CaCoSi$_{2}$ in Cmcm, no. 63
functional: DFT-r2SCAN
ΔH$_{f}$: -0.48 eV atom⁻¹

Y$_{3}$AlN in Pm$\bar{3}$m, no. 221
functional: DFT-r2SCAN
ΔH$_{f}$: -1.06 eV atom⁻¹

PdPtGe in P4/nmm, no. 129
functional: DFT-r2SCAN
ΔH$_{f}$: -0.46 eV atom⁻¹

ZrTiMo in Imma, no. 74
functional: DFT-r2SCAN
ΔH$_{f}$: -0.07 eV atom⁻¹

BaCr$_{2}$As$_{2}$ in I4/mmm, no. 139
functional: DFT-PBEsol
ΔH$_{f}$: -0.50 eV atom⁻¹

Zr$_{2}$MoIn in Fm$\bar{3}$m, no. 225
functional: DFT-r2SCAN
ΔH$_{f}$: -0.19 eV atom⁻¹

MgZrO$_{3}$ in R3c, no. 161
functional: r2SCAN0
ΔH$_{f}$: -3.45 eV atom⁻¹

Ti$_{4}$AlGe$_{6}$Si in Pmm2, no. 25
functional: DFT-r2SCAN
ΔH$_{f}$: -0.45 eV atom⁻¹

RuGa$_{2}$ in P4/mmm, no. 123
functional: DFT-r2SCAN
ΔH$_{f}$: -0.34 eV atom⁻¹
experiment: RuGa2 (Fddd): formation enthalpy = -123 kJ/mol (powder, high-temperature direct synthesis calorimetry)

Li$_{2}$FeF$_{5}$ in C2/c, no. 15
functional: r2SCAN+U
ΔH$_{f}$: -2.91 eV atom⁻¹

Li$_{6}$MoN$_{4}$ in P4$_{2}$/nmc, no. 137
functional: r2SCAN+rVV10
ΔH$_{f}$: -0.88 eV atom⁻¹

In$_{4}$GeS$_{4}$ in Pa$\bar{3}$, no. 205
functional: DFT-r2SCAN
ΔH$_{f}$: -0.64 eV atom⁻¹

V$_{3}$O$_{6}$(AsO$_{4}$) in P$\bar{4}$m2, no. 115
functional: r2SCAN+U
ΔH$_{f}$: -2.04 eV atom⁻¹

SrGaGe in P63/mmc
functional: DFT-r2SCAN
ΔH$_{f}$: -0.64 eV atom⁻¹

Dy$_{3}$Fe$_{6}$Ge$_{5}$ in Immm, no. 71
functional: DFT-r2SCAN
ΔH$_{f}$: -0.42 eV atom⁻¹

Bi$_{2}$FeGaO$_{6}$ in P1, no. 1
functional: DFT-HSE06
ΔH$_{f}$: -1.47 eV atom⁻¹

6H-perovskite Ba$_{3}$GdRu$_{2}$O$_{9}$
functional: DFT-r2SCAN
ΔH$_{f}$: -2.49 eV atom⁻¹

BaSrFe$_{4}$O$_{7}$ in Cc, no. 9
functional: r2SCAN+U
ΔH$_{f}$: -2.09 eV atom⁻¹

beta-Sn in I4$_{1}$/amd, no. 141
functional: DFT-r2SCAN
ΔH$_{f}$: 0.13 eV atom⁻¹
experiment: Sn (grey tin, Fd-3m): formation enthalpy = -2.09 kJ/mol (298 K, relative to white tin)

Mg$_{6}$TiO$_{8}$ in Fm$\bar{3}$m, no. 225
functional: r2SCAN+rVV10
ΔH$_{f}$: -3.08 eV atom⁻¹

CuMg$_{2}$AlSe$_{4}$ in I$\bar{4}$2m, no. 121
functional: DFT-r2SCAN
ΔH$_{f}$: -1.09 eV atom⁻¹

K$_{2}$S$_{2}$ in P$\bar{6}$2m, no. 189
functional: r2SCAN+rVV10
ΔH$_{f}$: -1.12 eV atom⁻¹
experiment: formation enthalpy = -432 kJ/mol (powder, 298.15 K, National Bureau of Standards selected value from evaluated thermochemical measurements)

LaPt$_{2}$Si$_{2}$ in P4/nmm, no. 129
functional: DFT-r2SCAN
ΔH$_{f}$: -1.19 eV atom⁻¹

tetragonal B2 Co2 Er1 in I4/mmm
functional: DFT-r2SCAN
ΔH$_{f}$: -0.56 eV atom⁻¹